We ran optB86b-vdW on a Pd(Si) center in tetragonal dihafnium silicide (I4/mcm, no. 140) (substituted fraction x = 1/8) (remark: doubtful: it includes the strain energy of another functional's geometry) and found that its ΔE_sub is 1.43 eV.
We ran r2SCAN+D3(BJ) on triclinic Hg6AsP3Cl4 (P1, no. 1) and found that its CBM effective mass is 0.50 m0.
We ran DFT-r2SCAN on chalcopyrite MgSnAs2 (I-42d) and found that its bulk modulus K is 54 GPa.
When a (11-20)-oriented trigonal Ba2SnTe3 surface (P-3m1, no. 164) (7.1 Å thick film) is calculated with HISS+SOC, the conduction band minimum below the vacuum level is 2.92 eV.
When a neutral Pd(i) center in trigonal BaPdSbO6 (P312, no. 149) (27-atom supercell) is calculated with DFT-r2SCAN, the maximum host-atom displacement is 0.270 angstrom.
We ran v2-sregTM on a neutral V(N) center (next to 6 Zr) in cubic YZr3N4 (Pm-3m, no. 221) (32-atom supercell) and found that its near-Fermi-level density of states (DOS, window half-width ≈ 0.4 eV) is 0.318 states/eV per atom.
We ran r2SCAN+D3(BJ)-ATM on monoclinic PtSeTe (C2/m, no. 12) and found that its near-Fermi-level density of states (DOS, window half-width ≈ 0.4 eV) is 0.310 states/eV per atom.
When a (11-20)-oriented hexagonal MgZnGa surface (P-6m2, no. 187) (8.7 Å thick film) is calculated with DFT-PBEsol (remark: doubtful), the near-Fermi-level density of states (DOS, window half-width ≈ 0.2 eV) is 0.435 states/eV per atom.
We ran SCAN0 on a Cr(Mg) center in rhombohedral magnesium carbodiimide (R-3m, no. 166) (substituted fraction x = 1/16) and found that its computed energy gap between occupied and unoccupied states is 3.649 eV, its net μ_spin per cell is 4 μB and its maximum site-projected spin moment is 3.700 μB.
We ran DFT-HSE06 on the (101) surface of Nb3Si2 (P4/mbm) (6.2 Å film) and found that its near-Fermi-level density of states (DOS, window half-width ≈ 0.2 eV) is 0.462 states/eV per atom.
When a (100)-oriented tetragonal Sr2SnSb2 surface (P4/mbm, no. 127) (4.1 Å thick film) is calculated with DFT-PBEsol, the near-Fermi-level density of states (DOS, window half-width ≈ 0.2 eV) is 1.276 states/eV per atom.
We ran DFT-PBEsol on a C(O) center in anti-ThCr2Si2-type La2BiO2 (substituted fraction x = 1/10) (remark: doubtful: this method may have relaxed the cell to another structure than the given one) and found that its near-Fermi-level density of states (DOS, window half-width ≈ 0.4 eV) is 0.368 states/eV per atom.
We ran DFT-PBEsol on the (11-20) surface of CsZnInCl6 (P312) (9.7 Å film) and found that its surface energy γ is 0.13 J m⁻².
We ran DFT-HSE06 on cubic PdNi5Se8 (F-43m, no. 216) (remark: doubtful: it includes the strain energy of another functional's geometry) and found that its heat of formation is -0.34 eV/atom.
When a Br(C) center in rock-salt niobium(IV) carbide (Fm-3m, no. 225) (substituted fraction x = 1/16) is calculated with DFT-PBEsol, the near-Fermi-level density of states (DOS, window half-width ≈ 0.4 eV) is 0.324 states/eV per atom.
We ran r2SCAN+rVV10 on Lu substituting for Sn (site 1 of 2) in SnS2 (R-3m) (1 in 12) and found that its net μ_spin per cell is 1 μB and its maximum site-projected spin moment is 0.113 μB.
We ran DFT-PBEsol on a (100)-oriented monoclinic CaAuInGa surface (C2/m, no. 12) (5.2 Å thick film) and found that its surface energy γ is 0.85 J m⁻².
When a neutral O(i) center in cubic Cs3SO4F (P-43m, no. 215) (36-atom supercell) is calculated with DFT-PBEsol, the net μ_spin per cell is 2 μB.
When an As(S) center in triclinic InHS (P-1, no. 2) (substituted fraction x = 1/8) is calculated with DD-PBE0, the computed largest spacing between adjacent energy levels near the Fermi level is 1.109 eV, the computed energy gap between occupied and unoccupied states is 1.054 eV, the net μ_spin per cell is 1 μB and the maximum site-projected spin moment is 0.333 μB.
Experimentally, SrBi2O6 (P-31m) has a volume of 15.77 Å³/atom (diffraction). We ran DFT-PBEsol on hexagonal SrBi2O6 (P6_3/mcm, no. 193) and found that its average volume per atom is 16.1 A^3/atom.
When a Zn(In) center in tetragonal HgInCl (I4/mmm, no. 139) (substituted fraction x = 1/10) is calculated with MACE-MPA-0 (machine-learned potential) (remark: doubtful: it includes the strain energy of another functional's geometry), the ΔE_sub is 0.98 eV.
When hexagonal SrNiCuSi (P-6m2, no. 187) is calculated with DFT-HSE06, the near-Fermi-level density of states (DOS, window half-width ≈ 0.2 eV) is 0.375 states/eV per atom.
When the (100) surface of Be4B (P4/nmm) (6.7 Å film) is calculated with DFT-HSE06, the work function φ is 4.72 eV.
We ran DFT (LDA) on a (001)-oriented slab of ScNiAl2 (≈13 Å thick, Al → Ga substitution at the outermost Al sites) (remark: doubtful: the average over energy may be far from the value at the Fermi level itself, and can even change the other way) and found that its near-Fermi-level density of states (DOS, window half-width ≈ 0.2 eV) is 0.604 states/eV per atom.